Calculated properties

* PtCoMnMg [F-43m], in the unit cell of MgMnRhPt: r2SCAN average nearest-neighbour interatomic distance 2.672 angstrom, mean distance between the cobalt site and the 8 closest atoms 2.672 angstrom
* Al4Au3Ru [P4/mmm]: MACE-MPA-0 (machine-learned potential) cell volume per atom 15 Å³ per atom
* Ag5Co6Nb [Cmmm]: r2SCAN (remark: doubtful) cell volume per atom 14 Å³ per atom
* Hg2Mg3SeTe4 [R3m], under biaxial strain of -1% in the (0001) plane: TASK calculated electronic band gap 1.2 eV
* In3NAs2 [P3m1], at a pressure of 3 GPa: MACE-MPA-0 (machine-learned potential) cell volume per atom 24 Å³ per atom
* rocksaline MoMgN2, under biaxial strain of +1.5% in the (0001) plane: CHGNet 0.3.0+D3(BJ) (machine-learned potential) cell volume per atom 10 Å³ per atom; vs observed: unstrained MoMgN2 (P63/mmc): volume = 9.68 Å³/atom (298 K, diffraction)
* Ge2Bi2S5, nanosheet, in the unit cell of Ge2Bi2Se5: GW (G0W0@r2SCAN) calculated lowest direct bandgap 1.174 eV
* CdPb4S3Se2 [R3m]: LAK (remark: doubtful: it includes the strain energy of another functional's geometry) ΔH_f -0.7 eV per atom
* SnAt2 [P6_3mc]: r2SCAN+rVV10 effective mass of electrons 0.20 mₑ
* Al3B4P5As2 [Imm2]: r2SCAN cell volume per atom 16 Å³ per atom
* Al4Nb2Lu [I4/mmm], under biaxial strain of +2% in the (001) plane: r2SCAN a 6.963 angstrom, c lattice constant 5.380 angstrom, mass per unit volume 5.968 g/cm^3, average nearest-neighbour interatomic distance 2.744 angstrom, shortest Lu nearest-neighbour distance 3.012 angstrom, distance from Lu to its farthest first-shell neighbor 3.732 angstrom
* Au3RuMg4 [P4/mmm]: r2SCAN mass per unit volume 9.793 g/cm^3, average nearest-neighbour interatomic distance 2.774 angstrom, a 3.251 angstrom, c lattice constant 12.66 angstrom, Au-site bond distance averaged over the first neighbor shell 2.955 angstrom
* C6H8N8O8 [C2/m]: HSE06+D3 a 12.24 angstrom, lattice parameter b 9.726 angstrom, c lattice constant 5.228 angstrom, mass per unit volume 1.846 g/cm^3, average nearest-neighbour interatomic distance 1.196 angstrom, lattice angle β of the conventional cell 112.2 deg; vs observed: a = 12.194, b = 9.883, c = 5.213 Å (294 K, X-ray diffraction, on the paper's own axes)
* Ta7Mo [I4/mmm], +0.5% biaxial strain in the (001) plane: TM cell volume per atom 18 Å³ per atom
* Bi2AsSe2 [C2/m]: r2SCAN+D3(BJ) calculated electronic band gap 0.2 eV
* Rh4Zr4SbAs3 [P-43m]: r2SCAN effective mass of electrons 0.35 mₑ
* AlSiO3 [P-31m], +1.5% biaxial strain in the (0001) plane: r2SCAN-L effective mass of electrons 1.18 mₑ
* rutile VO2 [P42/mnm]: PBEsol+SOC DOS within ~0.2 eV of E_F 0.511 states/eV per atom, maximum site-projected spin moment 1.037 μB, largest orbital moment magnitude on any atom 0.025 μB
* RuOsZr8 [P-1], uniaxially strained by +0.8% along [001]: r2SCAN cell volume per atom 21 Å³ per atom
* Hf4ZrSe8Te2 [P3m1]: r2SCAN+rVV10 mass per unit volume 7.095 g/cm^3, average nearest-neighbour interatomic distance 2.700 angstrom, a 3.798 angstrom, c lattice constant 31.70 angstrom, mean distance between the zirconium site and the 6 closest atoms 2.696 angstrom
* In3Te2 [R-3m]: LDA (remark: doubtful: it includes the strain energy of another functional's geometry) ΔH_f -0.3 eV per atom
* GaAuS2 [I-42d]: LDA (remark: without LO-TO splitting) highest-frequency Γ mode without LO–TO splitting 368 1/cm
* Ni2Co6Ru [Immm]: MACE-MPA-0 (machine-learned potential) cell volume per atom 11 Å³ per atom
* Bi2K2RbNa3 [P3m1]: HSE06 calculated lowest direct bandgap 0.272 eV